Calculations on ScAl2BN4 (space group P2/m) with DFT-HSE06 yield a volume of 9 A^3/atom. With MACE-MPA-0 (machine-learned potential), we obtain for Ti8Ge (space group I4/mmm) (remark: doubtful: it relaxed to a cell whose proportions differ from the given one's by over 8%) a volume of 17 A^3/atom. Calculations on Mg2SnZnO4 (space group P2/m) (at 8 GPa) with SCAN yield a volume of 11 A^3/atom. With DFT-HSE06, we obtain for paratellurite (tellurium(IV) oxide) a volume of 15 A^3/atom. In experiments on it, the volume is 14.70 Å³/atom (diffraction). With GFN1-xTB (tight binding), we obtain for Ga4NAs3 (space group Cm) a volume of 21 A^3/atom. With PET-OMAD-S (machine-learned potential), we obtain for Y3PSb2 (space group P-3m1) (+1.5% biaxial strain in the (0001) plane) a volume of 27 A^3/atom. Calculations on Sc2Zr3Co2 (space group C2/m) with PET-OMat-S (machine-learned potential) yield a volume of 20 A^3/atom. Calculations on Pd4In3 (space group I4/mmm) with DFT-r2SCAN yield a volume of 18 A^3/atom.